Crystal & Space group & Case & Theory & Average volume per atom [Å³ per atom] & lab value \\
\hline
SrAl$_2$TiO$_6$ & I$\bar{4}$2m, tetragonal & - & GGA-PBEsol & 9.9 & - \\
Sb & Pm$\bar{3}$m, cubic & started as P21/m & GGA-PBEsol & 28.8 & volume = 31.55 Å³/atom (diffraction) \\